Computed values

According to HSE06+D3, InAlS$_{2}$Se (Cmc2$_{1}$) (-1.5% biaxial strain in the (010) plane) has a maximum first-shell bond length around aluminum of 2.382 Å and a lattice strain perpendicular to the (010) planes of 1.329 %.
According to r²SCAN, monoclinic AlNbO$_{4}$ (-0.75% uniaxial strain along [010]) (remark: doubtful) has an effective mass of electrons of 1.37 m₀.
At the r2SCAN+D3(BJ) level, C4H3N3 (Pc) shows a mean atomic volume of 10.4 Å³/atom. When it is measured, the volume is 10.74 Å³/atom (158 K, diffraction).
At the MACE-MPA-0 (machine-learned potential) level, FeSi-type RuSi (P213) (+0.75% biaxial strain in the (111) plane) shows a strain energy of 1.971 meV/atom and a half-trace of the in-plane stress tensor (compression negative) of 3.129 GPa.
According to HISS, Mg$_{2}$V$_{2}$O$_{7}$ (P$\bar{1}$) (-1% uniaxial strain along [010]) (remark: doubtful: the cell isn't fully relaxed) has a theoretical bandgap of 5.36 eV.
According to r²SCAN, AgSi$_{2}$As$_{3}$ (Cc) has a mean atomic volume of 22.2 Å³/atom.
According to sX-LDA, GaAlPAs (Pmm2) (-1% biaxial strain in the (001) plane) has a theoretical min. direct gap of 1.793 eV.
According to LDA, Ge$_{3}$SbO$_{4}$F$_{3}$ (R3) (remark: doubtful: it includes the strain energy of another functional's geometry) has a heat of formation of -1.72 eV atom⁻¹.